α-Hf; vdW-DF2 (remark: without LO-TO splitting); maximum zone-center phonon frequency (no LO-TO splitting) 97 cm⁻¹
C2 Si1 Ti1 (space group #160), constrained to the ZrSiC₂ lattice; DFT-PBEsol; calculated energy band gap 1.14 eV
I2 Mn1 (space group #123); DFT (LDA) (remark: not the ground state); ⟨vF⟩ 2.362 10⁵ m/s; largest atomic spin magnetic moment 4.091 Bohr magnetons [experimental value: I2 Mn1 (CdI2 type, P-3m1): ordered moment 4.6 μB (for Mn, helimagnetic phase)]
F2 Hf1 N2 V1 (space group #6), [100], [010] shear strain component = +0.75%; RPBE; DOS within ~0.2 eV of EF 0.386 states/eV per atom; spin polarization near EF 100 %; largest atomic spin magnetic moment 1.052 Bohr magnetons
As2 Ba1 Mo2 (space group #139), constrained to the BaCr₂As₂ lattice; RPBE; DOS within ~0.2 eV of EF 0.739 states/eV per atom
Ba2 Ca1 Mo1 O6 (space group #87); vdW-DF-C09; calculated energy band gap 2.09 eV
SnSi3O8 (space group C2/m), +1% biaxial strain in the (100) plane, other dimensions held; DFT-PBE; calculated energy band gap 2.77 eV
Ga1 Ge1 Li1 (space group #186), (0001)-plane biaxial strain: +1%; DFT-PBE (remark: doubtful); DOS within ~0.2 eV of EF 0.092 states/eV per atom
TlBPAs (space group R3m), -3% biaxial strain in the (11-20) plane; DFT-PBE (remark: doubtful: it includes the strain energy of another functional's geometry); ΔE vs. the undeformed cell 30.48 meV per atom
pyrite-type SnO₂ (space group #205); PBEsol+D3; electron band mass 0.09 m_0 [experimental value: SnO2 (P42/mnm): electron mass 0.3 m_e (density-of-states)]
TaNb2C3 (space group Immm), +2% biaxial strain in the (001) plane; DFT (LDA); DOS within ~0.2 eV of EF 0.344 states/eV per atom; ΔE vs. the undeformed cell 18.07 meV per atom; avg. in-plane stress (+ = tension) 13.07 GPa
Cd1 Mg3 S1 Te3 (space group #25); PET-MAD-S 1.6 (machine-learned potential); ΔHf -1.08 eV atom⁻¹
ordered Mg₀.₅Zn₀.₅O (space group #156); GW (G0W0@PBE); calculated energy band gap 3.41 eV [experimental value: Mg0.5Zn0.5O (alloy): band gap 4.5 eV (film, metastable solid solution)]
ordered WTe₁.₅S₀.₅, 2D slab; DFT-PBEsol; mean nearest-neighbor separation 2.555 Å; vertical distance between the top and bottom atoms 3.761 Å; a-axis lattice constant 3.406 Å; b lattice parameter 5.878 Å; average W-site bond length (6 nearest neighbors) 2.637 Å
Mo3 O5 Se4 (space group #38); rev-vdW-DF2; volume 21.1 Å^3/atom
pyrite-type PdSe₂, under uniaxial strain of -0.8% in the [110] direction; PET-OMAD-S (machine-learned potential); volume 19.4 Å^3/atom [experimental value: unstrained PdSe2 (Pbca): volume 21.20 Å³/atom (diffraction)]